Task: estimate the DFT-PBE result for AgLaOS (P3m1, no. 156) (+2.25% shear deformation between [1-100] and [0001]).
Answer: mean nearest-neighbor separation 2.426 Å, minimum first-shell coordination distance d_min of Ag 2.426 Å and largest Ag–ligand distance in the first coordination shell 2.426 Å

Q: What does SevenNet-0 (machine-learned potential) give for AsGa5P2Sb2 (Cm, no. 8) (-4.5% [001] uniaxial strain, lateral dimensions fixed)?
A: The strain energy per atom is 14.79 meV atom⁻¹ and the σ_uniaxial (tensile > 0) is -4.416 GPa.

Task: estimate the DFT (r2SCAN) result for NaLaHfSnO6 (F-43m).
Answer: calculated band gap 3.6 eV

Q: What does DFT (r2SCAN) give for Mn5Nb5Si6 (P31m, no. 157) (at 2 gigapascals)?
A: The total magnetic moment per atom is 0.9 μB/atom.

Q: What does SevenNet-l3i5 (machine-learned potential) give for Cr2N3V (R32, no. 155)?
A: The C44 is 175.2 GPa, the Voigt-Reuss-Hill Poisson ratio ν_VRH is 0.287, the isotropic aggregate V_P is 9.629 km s⁻¹, the polycrystalline shear wave velocity is 5.261 km s⁻¹ and the Debye temperature derived from elastic moduli is 863.9 K.

Q: What does rev-vdW-DF2 give for SSn (P63/mmc, no. 194)?
A: The V/N is 25 A^3/atom.
Measurements on SSn (Pnma) find a volume of 24.19 Å³/atom (diffraction).

Q: What does HSE06@PBE give for BrCl2Na3 (I4/mmm, no. 139) (biaxially strained by +3% in the (110) plane)?
A: The calculated band gap is 5.7 eV.

Task: estimate the SevenNet-0+D3(BJ) (machine-learned potential) result for In3LuO6 (R3, no. 146).
Answer: V/N 13 A^3/atom

Task: estimate the DFT-PBE result for Cd5S3SeTe (Imm2, no. 44) (remark: doubtful).
Answer: directionally averaged hole effective mass (harmonic mean) 0.217 m0

Task: estimate the DFT-PBEsol result for Cu3PSb (P-6m2, no. 187).
Answer: lattice parameter along the a axis 3.988 Å, cell parameter along the c axis 6.692 Å, ρ_calc 6.185 g/cc, mean nearest-neighbor separation 2.269 Å, minimum first-shell coordination distance d_min of P 2.149 Å and largest P–ligand distance in the first coordination shell 2.303 Å

Task: estimate the PET-OMat-S (machine-learned potential) result for ClCoNiP (P3m1, no. 156).
Answer: C44 11.38 GPa, Voigt-Reuss-Hill Poisson ratio ν_VRH 0.378, isotropic aggregate V_P 4.172 km s⁻¹, polycrystalline shear wave velocity 1.850 km s⁻¹ and Debye temperature derived from elastic moduli 248.8 K

Task: estimate the DFT-PBE result for hexagonal close-packed Pt (biaxially strained by +1.5% in the (0001) plane).
Answer: calculated band gap 0.0 eV
Measurements on unstrained Pt (Fm-3m) find a band gap of 0 eV (a metal, no gap).

Q: What does DFT (LDA) give for Cs2AgCrCl6 (P-3m1) (-2% uniaxial strain along [11-20])?
A: The V/N is 25 A^3/atom.

Task: estimate the DFT-PBEsol result for SnTiC2 (R-3m) (at 1.5 GPa).
Answer: volumetric strain -0.699 %

Q: What does PBE+D4 give for CLi2O3 (C2/m, no. 12) (remark: doubtful)?
A: The directionally averaged hole effective mass (harmonic mean) is 2.382 m0.

Task: estimate the DFT-PBE result for AsGaInSb (R3m, no. 160) (biaxially strained by +1% in the (0001) plane).
Answer: lattice parameter along the a axis 4.431 Å, cell parameter along the c axis 21.37 Å, ρ_calc 5.227 g/cc, mean nearest-neighbor separation 2.599 Å, minimum first-shell coordination distance d_min of In 2.703 Å and largest In–ligand distance in the first coordination shell 2.873 Å

Q: What does MACE-MPA-0 (machine-learned potential) give for CoN2V (R-3m, no. 166) (remark: without LO-TO splitting)?
A: The highest Γ-point phonon frequency is 352 cm-1.

Task: estimate the MACE-MPA-0 (machine-learned potential) result for ClNi2P (P-4m2, no. 115) (remark: without LO-TO splitting).
Answer: highest Γ-point phonon frequency 362 cm-1

Task: estimate the DFT-PBEsol result for CsCl-type IrY (remark: without LO-TO splitting).
Answer: highest Γ-point phonon frequency 150 cm-1

Task: estimate the DFT-PBEsol result for Al5GaP6 (Cm, no. 8) ([010] axis strained uniaxially by -0.8%).
Answer: directionally averaged hole effective mass (harmonic mean) 0.314 m0, strain energy per atom 0.517 meV atom⁻¹ and σ_uniaxial (tensile > 0) -1.017 GPa

Task: estimate the HSE06@PBE result for TlF (Fm-3m).
Answer: calculated band gap 2.9 eV

Q: What does MEAM (force field) give for Co4Cu3 (P3m1, no. 156) (+4.5% shear deformation between [1-100] and [11-20])?
A: The strain energy per atom is 5.579 meV atom⁻¹ and the τ is 3.478 GPa.

Q: What does PET-OMat-S (machine-learned potential) give for T′-La2O4Pd (I4/mmm, no. 139)?
A: The V/N is 15 A^3/atom.
Experiment gives it a volume of 14.82 Å³/atom (diffraction).

Q: What does HSE06@PBE give for SiO2 (Imma) (-0.8% biaxial strain in the (100) plane)?
A: The calculated direct band gap is 7.156 eV.
As measured, unstrained SiO2 (P42/mnm) has an optical gap of 8.75 eV (single crystal, 290 K, optical absorption threshold).

Task: estimate the DFT (r2SCAN) result for AuGaO2 (P4/mmm, no. 123).
Answer: ⟨v_F⟩ 1.906 10⁵ m/s

Q: What does DFT (LDA) give for NbP2Ta (Imm2, no. 44)?
A: The E_f is -1.1 eV per atom.

Task: estimate the MACE-MPA-0 (machine-learned potential) result for CdZnSi2O6 (R3).
Answer: incompressibility 105 GPa

Q: What does HSE06@PBE give for Ga6Al2TeSe7 (P3m1) (+0.5% biaxial strain in the (10-10) plane)?
A: The calculated band gap is 1.2 eV.

Task: estimate the DFT-PBE result for BaO6SrTi2 (Fm-3m, no. 225) (biaxially strained by +4.5% in the (001) plane).
Answer: V/N 13 A^3/atom

Q: What does DFT-PBEsol give for GeMnO3 (R3, no. 146) (same cell size and shape as MnSnO3)?
A: The total magnetic moment per atom is 0.0 μB/atom.

Task: estimate the GW (G0W0 from PBE) result for Cl3I3InSb (P3, no. 143).
Answer: calculated direct band gap 3.363 eV

Task: estimate the PET-OMAD-S (machine-learned potential) result for MgSiN2 (P3m1).
Answer: V/N 11 A^3/atom